compound	symmetry	system	method	remark	highest zone-center phonon frequency [cm⁻¹]	measured
BaAuInAs2	P3m1	uniaxial [0001] strain of +1.5%	MACE-MPA-0 (machine-learned potential)	without LO-TO splitting	156	-
In2GaSb3	P-3m1	-	SevenNet-l3i5 (machine-learned potential)	without LO-TO splitting	102	-
ordered Ta0.5Nb0.5C	P-3m1	-	GGA-PBE	without LO-TO splitting	608	-
ReSSe	P-3m1	-	vdW-DF-cx	without LO-TO splitting	390	-
lithium aluminum ditelluride	R-3m	-	SevenNet-l3i5 (machine-learned potential)	without LO-TO splitting	253	-
RbCd2AsS	I-4m2	-	PET-OMAD-S (machine-learned potential)	without LO-TO splitting	315	-
orthorhombic PtSi	Pnma	at 12 GPa	PET-MAD-S 1.6 (machine-learned potential)	without LO-TO splitting	421	-
Ga3AsP2O12	C2	+1.6% biaxial strain in (100), no Poisson relaxation	GGA-PBEsol	without LO-TO splitting	1155	-
HfAu2	I4/mmm	at 2 GPa	r2SCAN meta-GGA	without LO-TO splitting	149	-
rocksalt titanium(III) nitride	Fm-3m	-1.5% biaxial strain parallel to (001)	GGA-PBE	without LO-TO splitting	553	-
SnGeSi2O8	R3m	-	MACE-MPA-0 (machine-learned potential)	without LO-TO splitting	1145	-
Li2O	Fm-3m	+1.2% biaxial strain in the (110) plane	GGA-PBEsol	without LO-TO splitting	532	unstrained Li2O (antifluorite, Fm-3m): highest zone-centre phonon = 520 cm⁻¹ (powder, Raman spectroscopy)
cubic Laves phase Au2Pb	-	-2% biaxial strain parallel to (001)	GGA-PBEsol	without LO-TO splitting	192	-
YAl3Ga2N6	P3m1	-	PET-OMat-S (machine-learned potential)	without LO-TO splitting	718	-
rocksalt hafnium(III) nitride	-	-	GGA-PBE	without LO-TO splitting	488	-
Nb2CN	R-3m	uniaxial [0001] strain of +1.6%	GGA-PBE	without LO-TO splitting	669	-